{"formula": "Ba2LaNbO6", "sg": "C2/m", "xc": "HSE12", "theoretical energy gap [eV]": 5.08}
{"formula": "HfSnO4", "sg": "Pm", "xc": "hybrid DFT (HSE06)", "remark": "doubtful: the cells may differ in a second way, such as a distortion that only some of them made, so their differences needn't come from the stated change", "theoretical energy gap [eV]": 3.69}
{"formula": "Cl6NaSbSr", "sg": "P312", "xc": "HLE17", "theoretical energy gap [eV]": 3.98}
{"formula": "AlSe", "sg": "P63mc", "xc": "RS-DDH", "theoretical energy gap [eV]": 2.09}
{"formula": "La5Sb8Y3", "sg": "R-3m", "case": "(0001) plane strained biaxially by +1.5%", "xc": "DFT (r2SCAN)", "theoretical energy gap [eV]": 0.00}
{"formula": "Sn6SSeTe4", "sg": "P-3m1", "case": "on the lattice of Ge6SSeTe4", "xc": "DFT (r2SCAN)", "theoretical energy gap [eV]": 0.00}
{"formula": "AsIn4PSb2", "sg": "C2", "xc": "hybrid DFT (HSE06)", "theoretical energy gap [eV]": 0.48}
{"formula": "tetragonal urea (CH4N2O)", "case": "at 1 gigapascals", "xc": "MGGAC", "theoretical energy gap [eV]": 6.22, "lab value": "CH4N2O (P-421m) at ambient pressure: optical gap 6.18 eV (optical data)"}
{"formula": "Au12Mg3W", "sg": "P4/mmm", "xc": "DFT (r2SCAN)", "theoretical energy gap [eV]": 0.00}
{"formula": "AsGa2In2P3", "sg": "Pm", "case": "(001) plane strained biaxially by -0.75%", "xc": "DFT (r2SCAN)", "theoretical energy gap [eV]": 0.69}
{"formula": "HgPt4Sc5", "sg": "P4/mmm", "xc": "DFT-PBEsol", "theoretical energy gap [eV]": 0.00}
{"formula": "MgO7Pb2Si2", "sg": "P-421m", "xc": "DD-r2SCANH", "theoretical energy gap [eV]": 5.09}
{"formula": "Mg4O7Zn3", "sg": "R-3m", "case": "(0001) plane strained biaxially by -1%", "xc": "DFT (LDA)", "theoretical energy gap [eV]": 2.33}
{"formula": "C22H12S2", "sg": "P21", "xc": "evGW0@r2SCAN", "theoretical energy gap [eV]": 3.14}
{"formula": "HfIn2MgN4", "sg": "P2/m", "xc": "hybrid DFT (HSE06)", "theoretical energy gap [eV]": 2.72}
{"formula": "AsGaIn5N5", "sg": "Cm", "case": "(001) plane strained biaxially by -2%", "xc": "optPBE-vdW", "theoretical energy gap [eV]": 0.00}
{"formula": "C5FeO5", "sg": "C2/c", "case": "-1% biaxial strain in the (001) plane", "xc": "rVV10", "theoretical energy gap [eV]": 3.35}
{"formula": "ScNiBi2", "sg": "P4/nmm", "case": "at 0.5 GPa", "xc": "mBEEF", "theoretical energy gap [eV]": 0.00}
{"formula": "CuFeSi", "sg": "Cmcm", "case": "at 16 gigapascals", "xc": "DFT-PBEsol", "theoretical energy gap [eV]": 0.00}
{"formula": "AgAlGeO4", "sg": "I-4", "case": "(001) plane strained biaxially by -1.2%", "xc": "SCAN", "theoretical energy gap [eV]": 1.09}
{"formula": "AlGa7Se6Te2", "sg": "P3m1", "case": "under uniaxial strain of +2% in the [1-100] direction, other dimensions fixed", "xc": "HSE06+D3(BJ)", "theoretical energy gap [eV]": 1.41}
{"formula": "Cs2Zn2SbP", "sg": "P-6m2", "case": "P-6m2 order with 50% unlike pairs", "xc": "hybrid DFT (HSE06)", "theoretical energy gap [eV]": 0.81}
{"formula": "BMg2Pt4", "sg": "Cmmm", "xc": "HSE03", "theoretical energy gap [eV]": 0.00}
{"formula": "NbSe2", "sg": "P63mc", "case": "uniaxial strain ε = -0.5% along [11-20]", "xc": "rev-vdW-DF2", "theoretical energy gap [eV]": 0.00, "lab value": "unstrained NbSe2 (2H, P63/mmc): band gap 0 eV (a metal, no gap)"}